Calculated properties

- gray Se, +1.12% shear strain between [0001] and [1-100]: rev-vdW-DF2 (remark: doubtful: two programs disagree under rev-vdW-DF2) calculated E$_g$^dir 0.687 eV [expt.: unstrained Se (P3221): smallest direct gap 1.95 eV (at an unstated temperature)]
- tetragonal ZrHfN$_2$O (I4mm, tetragonal), at 12 GPa: r2SCAN0 calculated E$_g$^dir 4.396 eV
- rhombohedral BSe (R$\bar{3}$m, rhombohedral), at 0.5 GPa: HSE06+D3(BJ) calculated E$_g$^dir 3.897 eV
- monoclinic Sb$_2$SO$_6$ (C2/c, monoclinic), -2.25% biaxial strain in the (010) plane: HSE06 hybrid DFT calculated E$_g$^dir 4.471 eV
- rhombohedral AlCd$_3$ScO$_6$ (R3m, rhombohedral): GW (G₀W₀@PBEsol) calculated E$_g$^dir 1.857 eV
- orthorhombic SrO$_2$ (Immm, orthorhombic), at 10 GPa: vdW-DF3-opt2 calculated E$_g$^dir 2.199 eV
- tetragonal SiBr$_4$ (I$\bar{4}$2m, tetragonal), at 4 GPa: evGW@r2SCAN calculated E$_g$^dir 7.154 eV
- Lu2AlGaW2O12 (P-3): HSE06 hybrid DFT calculated E$_g$^dir 5.123 eV
- rhombohedral Ga$_2$CdTe$_4$ (R$\bar{3}$m, rhombohedral): HSE06+D3(BJ) (remark: doubtful) calculated E$_g$^dir 0.423 eV
- Rb2AgInCl6 double perovskite (Fm-3m): vdW-DF2 calculated E$_g$^dir 0.874 eV
- rhombohedral ZnCd$_4$SSe$_4$ (R3m, rhombohedral): PBE0 calculated E$_g$^dir 2.234 eV
- monoclinic RuP$_4$: DFT-LDA calculated E$_g$^dir 0.769 eV [expt.: band gap 0.38 eV (r, CdP4 type, powder, 300 to 500 K, thermal gap, twice the resistivity activation energy, resistivity vs temperature)]
- alpha-SnS (Pnma), at 1 GPa: HSE06 hybrid DFT calculated E$_g$^dir 1.499 eV [expt.: SnS (orthorhombic, Pnma) at ambient pressure: smallest direct gap 1.3 eV]
- Mg2SeTe (R-3m), at 2 GPa: SCAN calculated E$_g$^dir 1.978 eV
- hexagonal CsC (P$\bar{6}$2m, hexagonal): MGGAC calculated E$_g$^dir 3.679 eV
- cubic VAu$_3$Se$_4$ (P$\bar{4}$3m, cubic): DD-r2SCANH calculated E$_g$^dir 1.549 eV
- tetragonal SnGa$_2$MgN$_4$ (I$\bar{4}$2m, tetragonal): r2SCAN+rVV10 calculated E$_g$^dir 1.648 eV
- YVO4 (P2/c): DFT (PBEsol) (remark: doubtful: it relaxed to a cell whose proportions differ from the given one's by over 8%) calculated E$_g$^dir 2.171 eV [expt.: YVO4 (I41/amd): band gap 3.8 eV]
- B-V2O5 (C2/c), +1.5% shear strain between [001] and [010]: HSE06 hybrid DFT calculated E$_g$^dir 2.833 eV [expt.: unstrained V2O5 (Pmmn): smallest direct gap 2.3 eV (powder, diffuse reflectance)]
- orthorhombic tridymite (SiO$_2$) (C222$_1$, orthorhombic), -1% biaxial strain in the (100) plane: HISS calculated E$_g$^dir 8.487 eV [expt.: unstrained SiO2 (P42/mnm): optical gap 8.75 eV (single crystal, 290 K, optical absorption threshold)]
- monoclinic NiP2 (C2/c), +3% biaxial strain in the (010) plane: DFT (PBEsol) calculated E$_g$^dir 0.326 eV [expt.: unstrained NiP2 (C2/c): optical gap 0.73 eV (298 K)]
- AlBN2 (P-4m2), at 2.5 GPa: HSE06 hybrid DFT calculated E$_g$^dir 4.415 eV
- triclinic ZnBeI$_3$Br (P1, triclinic): DFT-LDA calculated E$_g$^dir 3.069 eV
- rhombohedral Zn$_4$HgSTe$_4$ (R3m, rhombohedral), +0.5% uniaxial strain along [1-100]: HSE06 hybrid DFT calculated E$_g$^dir 0.690 eV, elastic strain energy 0.124 meV per atom, uniaxial stress (tension positive) 0.280 GPa
- monoclinic Ca$_2$Ba$_2$SiGeSe$_8$ (Pm, monoclinic): HSE06 hybrid DFT calculated E$_g$^dir 2.714 eV
- Al6P2AsSb3 (P3m1), on the lattice of Ga6P2AsSb3: PBEsol+D3(BJ) calculated E$_g$^dir 0.335 eV
- trigonal HfSiC$_2$ (P3m1, trigonal), +0.5% uniaxial strain along [0001]: MN12-SX calculated E$_g$^dir 2.102 eV
- monoclinic TlKS$_5$ (Cm, monoclinic): SCAN calculated E$_g$^dir 1.871 eV
- rocksalt PbSe: r2SCAN meta-GGA calculated E$_g$^dir 0.664 eV [expt.: smallest direct gap 0.29 eV (rocksalt, 300 K)]
- cubic WSnK$_2$O$_6$ (Fm$\bar{3}$m, cubic): HSE06 hybrid DFT calculated E$_g$^dir 4.522 eV
- K3Bi3Te2SSe3 (Cm): r2SCAN+rVV10 calculated E$_g$^dir 1.572 eV
- tetragonal PtSr$_2$Se (P4/mmm, tetragonal): DD-RSH-CAM calculated E$_g$^dir 1.947 eV